Calculated properties

Within GW (G₀W₀@PBEsol), orthorhombic ordered In0.4Ga0.2Al0.4As [Imm2] is found to have a computed E_gap of 1.27 eV.

KLi2SbS4 [I-42m] (+4.5% shear strain between [110] and [001]) was studied in r2SCAN meta-GGA (remark: without LO-TO splitting), where its top zone-centre optical mode equals 387 1/cm.

monoclinic magnesium tantalate (MgTa2O6) [C2/m] was studied in HSE12s+SOC (remark: doubtful: the cells may differ in a second way, such as a distortion that only some of them made, so their differences needn't come from the stated change), where its computed E_gap equals 6.48 eV. Measurements on MgTa2O6 (P42/mnm) find a band gap of 4.28 eV (absorption edge in optical transmission).

Within r²SCAN+D3(BJ), orthorhombic ordered In0.8Al0.2P0.8As0.2 [Imm2] (-1.5% (010) biaxial strain) is found to have a ΔE vs. the undeformed cell of 4.959 meV per atom and a mean in-plane stress σ_∥ (positive = tensile) of -2.152 GPa.

monoclinic Ba1 O6 Sr2 W1 [C2/m] was studied in DFT (PBEsol), where its ε_∞ (isotropic average) equals 4.412 and its polarization-averaged long-wavelength refractive index equals 2.100.

triclinic Ag1 Ca1 Ga1 S1 Se2 [P1] was studied in r2SCAN meta-GGA, where its average electron effective mass equals 0.20 m_0.

Within OFR2, trigonal Ag2 As2 La1 [P-3m1] is found to have a computed E_gap of 0.00 eV.

Within r²SCAN+rVV10, orthorhombic C3 V2 W1 [Amm2] (remark: doubtful: it includes the strain energy of another functional's geometry) is found to have a ΔE_f of -0.18 eV atom⁻¹.

Within DFT (PBEsol), monoclinic O8 Se1 Te3 [C2] (pressurized to 2 GPa) is found to have a V/N of 13.8 Å^3/atom. In the lab, O8 Se1 Te3 (P-1) at ambient pressure shows a volume of 14.64 Å³/atom (diffraction).

Within DFT (PBEsol), hexagonal Au2 Ga3 Y1 [P6/mmm] is found to have a lowest zone-centre optic mode frequency (negative when imaginary) of -57.15 1/cm.

rhombohedral Br6 Li2 Rb1 Sb1 [R-3] (-0.8% (0001) biaxial strain) was studied in DFT (PBEsol), where its V/N equals 33.1 Å^3/atom.

cubic tin telluride was studied in DFT-LDA, where its V/N equals 30.0 Å^3/atom. Experimentally, it has a volume of 31.55 Å³/atom (diffraction).

Fr2SbIBr4 [I4mm] was studied in r2SCAN meta-GGA (remark: without LO-TO splitting), where its top zone-centre optical mode equals 195 1/cm.

kotulskite (palladium monotelluride) was studied in WC, where its density of electronic states g(E) within roughly 0.2 eV on either side of the Fermi level equals 0.524 states/eV per atom and its mean magnitude of the group velocity on the Fermi surface equals 5.736 10⁵ m/s.

Within r²SCAN+rVV10, orthorhombic Pb1 S2 Zn1 [Pmn21] is found to have a first-shell S bond distance (max.) of 3.168 angstrom.

Within HSE06 hybrid DFT, rhombohedral Cs4 I1 P1 [R-3m] is found to have a V/N of 57.7 Å^3/atom.

CdSb2 [I4122] (-1.5% biaxial strain in the (110) plane) was studied in DFT-LDA, where its computed E_gap equals 0.00 eV.

Within DFT-LDA, monoclinic As2 Br1 C1 Cl1 Sr2 [Cm] is found to have a ΔE_f of -1.01 eV atom⁻¹.

tetragonal F7 K3 Zn2 [I4/mmm] (+2.4% (100) biaxial strain) was studied in r²SCAN50, where its computed lowest direct bandgap equals 11.86 eV.

Within HSE12s, rhombohedral C3 Si5 [R3m] is found to have a V/N of 12.2 Å^3/atom.

Within HSE06 hybrid DFT, tetragonal ordered InP0.8Sb0.2 [I-4] is found to have a computed E_gap of 1.08 eV.

tetragonal Ca1 Ga2 N4 Si1 [I-42m] (pressurized to 3 GPa) was studied in r2SCAN meta-GGA, where its V/N equals 11.4 Å^3/atom.

Within DFT (PBEsol), rhombohedral magnesium cyanamide (MgCN2) [R-3m] (remark: without LO-TO splitting) is found to have a top zone-centre optical mode of 2145 1/cm.

trigonal Ag1 Cu3 Ga2 [P3m1] (cell parameters taken from AgCu3Al2) was studied in DFT-LDA, where its density of electronic states g(E) within roughly 0.2 eV on either side of the Fermi level equals 0.293 states/eV per atom.